AM05 gives SrPtCuZn [R3m] (remark: doubtful: it includes the strain energy of another functional's geometry) a formation energy of -0.4 eV atom⁻¹.

r2SCAN gives Ga$_2$AlN$_3$ [P3m1] (at 5 GPa) a volume strain ε$_V$ of -2.330 %.

PET-OMat-S (machine-learned potential) gives Mg$_2$ScCu [I4/mmm] a formation energy of -0.1 eV atom⁻¹.

PBEsol0+SOC predicts that Cd$_4$HgSe$_5$ [R3m] (at 4 GPa) has a theoretical minimum vertical band gap of 1.521 eV.

In the lab, MnTe (hexagonal NiAs type, P63/mmc) shows an ordered moment of 4.8 μB (for Mn, neutron diffraction). LAK predicts that manganese telluride [I$\bar{4}$m2] has a largest atomic spin magnetic moment of 4.388 μ_B.

r2SCAN predicts that ScZrAg$_4$Ga$_2$ [P$\bar{6}$m2] has an atomic volume of 19 Å³/atom.

r2SCAN predicts that LiCaCoH$_6$ [F$\bar{4}$3m] has an atomic volume of 9 Å³/atom.

HSE06 gives GePb$_4$C [Cm] a theoretical band-gap energy of 0.0 eV.

r2SCAN+SOC gives Lu3HfPd4 [Cm] (+1.6% uniaxial strain along [001], other dimensions held) a theoretical band-gap energy of 0.0 eV.

TASK gives CsK$_3$Te$_2$ [P$\bar{4}$m2] a m$_e$* of 0.39 m_e.

PBEsol gives Zr$_6$GaSb [Pm$\bar{3}$] a N(E) within ~0.2 eV of E$_F$ of 1.320 states/eV per atom, an isotropic shear modulus μ (Hill approximation) of 45.63 GPa, an aggregate Young's modulus Y (VRH) of 120.4 GPa, a second-order elastic constant C$_{11}$ of 200.1 GPa, a second-order elastic constant C$_{12}$ of 66.60 GPa and a second-order elastic constant C$_{44}$ of 35.22 GPa.

PET-OMAD-S (machine-learned potential) gives W$_4$SiGe$_7$ [Imm2] a formation energy of -0.1 eV atom⁻¹.